Calculated properties

DFT (PBEsol) gives LaWN₃ (lanthanum tungsten nitride) (space group P2₁/m) (remark: without LO-TO splitting) a maximum zone-center phonon frequency (no LO-TO splitting) of 937 cm⁻¹. DFT (PBEsol) gives HfGe₂ (hafnium digermanide) (space group Fddd) a heat of formation of -0.54 eV atom⁻¹. PET-OMat-S (machine-learned potential) predicts that ordered Zn₀.₅Cd₀.₅Se₀.₂₅S₀.₅Te₀.₂₅ (space group Cm) has a shear modulus (VRH average) of 19.54 GPa, a polycrystalline Young's modulus (Hill) of 51.83 GPa, a Γ-point frequency of the computational cell's topmost phonon branch of 262.4 cm⁻¹, a mixing enthalpy with respect to Cm Zn₄SeS₂Te and Cm Cd₄SeS₂Te of 3.077 meV per atom, a Poisson's ratio (Voigt–Reuss–Hill average) of 0.326 and a longitudinal wave speed cL in a polycrystal of 3.916 km s⁻¹. DFT (PBEsol) gives Ba₂CdO₃ (space group Immm) (remark: doubtful) a hole effective mass mh* harmonically averaged over directions of 0.953 mₑ. hybrid DFT (HSE06) gives Cu₃ZnGa₂ (space group P4/mmm) (at the lattice parameters of Ir₃ZnGa₂) a lowest zone-centre optic mode frequency (negative when imaginary) of 71.34 cm⁻¹. DFT (PBEsol) predicts that LiZnBO₃ (space group P-1) has a shear modulus (VRH average) of 30.76 GPa, a polycrystalline Young's modulus (Hill) of 78.92 GPa, a Poisson's ratio (Voigt–Reuss–Hill average) of 0.283, a longitudinal wave speed cL in a polycrystal of 5.272 km s⁻¹ and an aggregate shear-wave velocity VS of 2.901 km s⁻¹. hybrid DFT (HSE06) gives Ge₆SiC (space group P3m1) (biaxial ε∥ = -1.5%, (0001) plane) an electronic density of states near the Fermi level (within about 0.2 eV) of 0.060 states/eV per atom, an E_strain of 5.702 meV per atom and an average in-plane stress (tensile positive) of -3.184 GPa. DFT (PBEsol) gives Li₂AlBS₄ (space group I-4) a stiffness matrix element C13 of 51.28 GPa, a stiffness matrix element C33 of 69.75 GPa, a stiffness matrix element C44 of 42.95 GPa, a Poisson's ratio (Voigt–Reuss–Hill average) of 0.301, a longitudinal wave speed cL in a polycrystal of 6.534 km s⁻¹ and an aggregate shear-wave velocity VS of 3.487 km s⁻¹. DFT (PBEsol) gives Al5As3Sb2 (space group R3m) a me* of 0.10 mₑ. Measurements on InVO4 (Cmcm) find a highest zone-centre phonon of 918 cm⁻¹ (Raman). DFT (PBEsol) predicts that InVO₄ (indium orthovanadate) (space group Cmcm) (remark: without LO-TO splitting) has a maximum zone-center phonon frequency (no LO-TO splitting) of 931 cm⁻¹. r²SCAN+SOC gives TaMoN₂ (space group P321) an electronic density of states near the Fermi level (within about 0.4 eV) of 0.485 states/eV per atom. DFT (r2SCAN) predicts that TaZrSi (space group Fmmm) has a mass per unit volume of 9.557 g/cm³, a mean NN distance of 2.675 Å, a cell length a of 5.181 Å, a lattice parameter b of 8.793 Å, a cell length c of 9.161 Å and an average of the 15 shortest interatomic distances from the Zr site of 3.102 Å. DFT (r2SCAN) predicts that TaMo₅ (space group Cmmm) (at a pressure of 5 GPa) has an electronic density of states near the Fermi level (within about 0.2 eV) of 0.467 states/eV per atom. MS-PBEl gives Al₄NP₂Sb (space group P3m1) a heat of formation of -0.38 eV atom⁻¹. r²SCAN+rVV10 predicts that NaAlSnO₄ (space group I-4) (remark: doubtful: it includes the strain energy of another functional's geometry) has a heat of formation of -2.32 eV atom⁻¹. TASK gives Y2AlN3 (space group Immm) (+2.4% biaxial strain in the (010) plane, other dimensions held) a calculated minimum direct energy gap of 2.208 eV. r²SCAN+rVV10 gives VB3 (space group R-3m) an electronic density of states near the Fermi level (within about 0.2 eV) of 0.332 states/eV per atom. DFT (PBEsol) predicts that ordered LiCl₀.₇₅Br₀.₂₅ (space group Pm-3m) has a mean atomic volume of 17.2 Å3/atom. HSE06+BSE gives NaH₂N (space group P-42₁m) ((001)-plane biaxial strain: -1.5%, cell clamped out of plane) a lowest direct exciton binding energy of 0.855 eV, an optical gap (lowest bright exciton) of 3.312 eV and a BSE refractive index at 589 nm of 1.841. DFT (r2SCAN) predicts that Fr₂KInH₂F₄ (space group I4/mmm) has a lowest zone-centre optic mode frequency (negative when imaginary) of 47.11 cm⁻¹, a mean clamped-ion dielectric constant of 2.522, a polarization-averaged long-wavelength refractive index of 1.588 and a birefringence Δn (ne − no) of 0.022. hybrid DFT (HSE06) predicts that TaIrRhIn (space group I-4m2) has a mean atomic volume of 16.0 Å3/atom. DFT (PBEsol) gives FeNiP (space group P4/nmm) a mean atomic volume of 11.0 Å3/atom. hybrid DFT (HSE06) gives Cs2BaSn2Te4 (space group C2/m) a calculated minimum direct energy gap of 1.173 eV. PET-OMAD-S (machine-learned potential) gives La₂PdIrAl₄ (space group Amm2) a heat of formation of -0.78 eV atom⁻¹.